Calculated properties

1. Cd7Se2Te5 (R3m), Zn substituting for Cd (site 4 of 7), 1 in 21: HISS calculated largest gap near E_F 1.385 eV, calculated highest occupied to lowest unoccupied eigenvalue gap 1.385 eV [expt.: Cd7Se2Te5 (alloy, F-43m): band gap 1.39 eV (film, 295 K, band-edge)]